Calculated properties

Crystal; Space group; Case; Method; Remark; Result; observed
layered hexagonal AlN; P63/mmc; -1.5% biaxial strain in the (10-10) plane; GW (G0W0@PBE); -; calculated Eg^dir 4.930 eV; AlN (F-43m): smallest direct gap = 5.93 eV (film, spectroscopic ellipsometry)
Pt2Fe3; Immm; -; DFT (PBE); -; heat of formation -0.2 eV atom⁻¹; -
Ti₄CoAlN₂; P-6m2, No. 187; +1.5% strain applied along the [0001] axis; r2SCAN meta-GGA; -; volume 12 Å3/atom; -
VWSe₄; Cmmm, No. 65; -; DFT-LDA; doubtful: it includes the strain energy of another functional's geometry; heat of formation -0.3 eV atom⁻¹; -
Ru₆PtNiSi₄; Pm, No. 6; -; PET-OMat-S (machine-learned potential); -; "GH 90.24 GPa; VRH-averaged elastic modulus E 240.2 GPa"; -
Cs₂YAgCl₆; Fm-3m, No. 225; +2% (001) biaxial strain; PET-OMAD-S (machine-learned potential); -; volume 30 Å3/atom; -
BaSi2; P6/mmm; -; WC; -; "density of states within about 0.2 eV of the Fermi energy 0.591 states/eV per atom; mean magnitude of the group velocity on the Fermi surface 5.485 10⁵ m/s"; -
WMo₂VSe₈; P-6m2, No. 187; +1.5% (0001) biaxial strain; r2SCAN+rVV10; -; "density of states within about 0.4 eV of the Fermi energy 0.120 states/eV per atom; spin polarisation in the vicinity of the Fermi level -13.96 %; max. atomic spin moment ms 1.110 Bohr magnetons"; -
KYAg₈; C2/m, No. 12; -4.5% (001) biaxial strain; MACE-MPA-0 (machine-learned potential); -; volume 23 Å3/atom; -
ordered Ga₀.₅Al₀.₅N; P3m1, No. 156; +1.6% (0001) biaxial strain; r2SCAN meta-GGA; -; effective mass of electrons 0.26 m₀; -
ordered Ca₀.₅Sr₀.₅SnO₃; P4/mmm, No. 123; -; AM05; -; calculated Eg^dir 1.913 eV; -
Pb₆C₅Ge; P3m1, No. 156; -; SevenNet-0 (machine-learned potential); without LO-TO splitting; ω_max(Γ) 525 cm⁻¹; -
Sc4GeAlC2; P-6m2; -; SevenNet-l3i5 (machine-learned potential); -; heat of formation -0.6 eV atom⁻¹; -
CeNiSn; P6₃/mmc, No. 194; -; r2SCAN meta-GGA; doubtful: the gap is so narrow that the bands may be crossed or inverted; calculated Eg 0.1 eV; -
In₂O₂Te; I4/mmm, No. 139; -; SevenNet-l3i5 (machine-learned potential); -; "C44 7.37 GPa; isotropic Poisson ratio (VRH) 0.395; longitudinal wave velocity of the polycrystalline aggregate 3.563 km/s; vt (polycrystal) 1.485 km/s; θD from elastic constants 193.2 K"; -
SnGaSbTe4; -; sheet; HSE06 hybrid DFT; doubtful: so small a gap may close between the k-points; calculated Eg 0.1 eV; -
SrTiO₃; Amm2, No. 38; -; GW (G0W0@PBE); -; calculated Eg^dir 3.792 eV; SrTiO3 (cubic perovskite, Pm-3m): smallest direct gap = 3.77 eV (single crystal, 300 K, spectroscopic ellipsometry)
CsCrP₂Se₇; C2, No. 5; at p = 2 GPa; DFT (PBE); -; magnetic moment per atom 0.3 μB per atom; -
ordered Ge₀.₇₅Si₀.₂₅; P-4m2, No. 115; -; Tersoff (force field); -; volume 22 Å3/atom; -
FePtNi₆; P4/mmm, No. 123; +3% strain applied along the [100] axis; DFT (PBE); -; "density of states within about 0.2 eV of the Fermi energy 1.225 states/eV per atom; spin polarisation in the vicinity of the Fermi level -62.73 %; max. atomic spin moment ms 2.828 Bohr magnetons"; -
Mn₄SnN₄; P-43m, No. 215; -; DFT (PBEsol); doubtful; magnetic moment per atom 0.8 μB per atom; -
HfSi; Cmmm; on the lattice of TiSi; DFT (PBE); -; "mean NN distance 2.641 Å; mean bond length between the Hf site and its 12 nearest neighbours 2.749 Å"; -
VCrS4; P-6m2; -; rVV10; -; magnetic moment per atom 0.1 μB per atom; -
MoSe₂; -; 2D form, cell parameters taken from MoS₂; HSE06@PBE; -; electron affinity χ 3.4 eV; -